According to LAK, orthorhombic Ti3GeO8 (space group Cmmm) has a calculated smallest valence-to-conduction band gap at the same k-point of 2.144 eV.
According to DFT (PBE), MgZn2O3 (space group P-3m1) (+3% biaxial strain in the (0001) plane) has a calculated smallest valence-to-conduction band gap at the same k-point of 1.791 eV. In the lab, MgZn2O3 (alloy, P63mc) shows a band gap of 3.99 eV (film, optical transmission).
According to HSE06@PBE, HPbOCl (space group Pnma) has a calculated smallest valence-to-conduction band gap at the same k-point of 4.442 eV.
At the vdW-DF2 level, Cs2AgSbCl6 double perovskite shows a calculated smallest valence-to-conduction band gap at the same k-point of 2.451 eV.
According to HSE06@PBE, rhombohedral Al7Te10 (space group R32) ((10-10) biaxial strain, ε = -0.5%) has a calculated smallest valence-to-conduction band gap at the same k-point of 2.209 eV.
At the HSE06@PBE level, monoclinic HfO2 ((010) biaxial strain, ε = -1%) shows a calculated smallest valence-to-conduction band gap at the same k-point of 6.012 eV. In experiments on unstrained HfO2 (monoclinic, P21/c), the smallest direct gap is 5.61 eV (powder, 300 K, diffuse reflectance).
According to DFT (PBE), Dion–Jacobson layered perovskite CsLaNb2O7 (+2% [100] uniaxial strain, lateral dimensions fixed) has a calculated smallest valence-to-conduction band gap at the same k-point of 1.859 eV.
According to HSE06@PBE, CdZn3Te4 (space group P3m1) has a calculated smallest valence-to-conduction band gap at the same k-point of 1.536 eV.
At the DFT (PBEsol) level, rhombohedral MgPbSSe (space group R3m) ((11-20) biaxial strain, ε = -0.8%) shows a calculated smallest valence-to-conduction band gap at the same k-point of 0.983 eV.
At the DFT (LDA) level, orthorhombic MgScGaO4 (space group Imma) shows a calculated smallest valence-to-conduction band gap at the same k-point of 3.330 eV.
At the DFT (PBE) level, baddeleyite TiO2 shows a calculated smallest valence-to-conduction band gap at the same k-point of 2.393 eV. Experimentally, TiO2 (anatase, I41/amd) has a smallest direct gap of 3.98 eV (experiment quoted from earlier work).
According to r²SCAN+rVV10, hexagonal YN (space group P6_3/mmc) (initially NiAs-type) has a calculated smallest valence-to-conduction band gap at the same k-point of 0.661 eV. Experiment gives YN (Fm-3m) a smallest direct gap of 1.45 eV (powder, optical absorption edge).
At the DFT (LDA) level, MgZnO2 (space group P-3m1) (-1.2% uniaxial strain along [11-20]) shows a calculated smallest valence-to-conduction band gap at the same k-point of 1.823 eV. In experiments on MgZnO2 (alloy, P63mc), the band gap is 4.5 eV (film).
According to PBE0@PBE, willemite-II Si3N4 ((111) biaxial strain, ε = -3%) has a calculated smallest valence-to-conduction band gap at the same k-point of 6.259 eV. As measured, unstrained Si3N4 (Fd-3m) has a band gap of 4.85 eV (powder, soft X-ray emission and absorption).
At the DFT (LDA) level, hexagonal WS2 (space group P6_3/mmc) ((0001) biaxial strain, ε = +2.4%) shows a calculated smallest valence-to-conduction band gap at the same k-point of 1.514 eV. Experiment gives WS2 (P63/mmc) a smallest direct gap of 1.97 eV (roughly, as the A exciton's energy, at an unstated temperature, by spectroscopic ellipsometry, on exfoliated multilayer flakes).
According to HSEsol, tetragonal Sr2SnTiO6 (space group I4/m) has a calculated smallest valence-to-conduction band gap at the same k-point of 4.685 eV.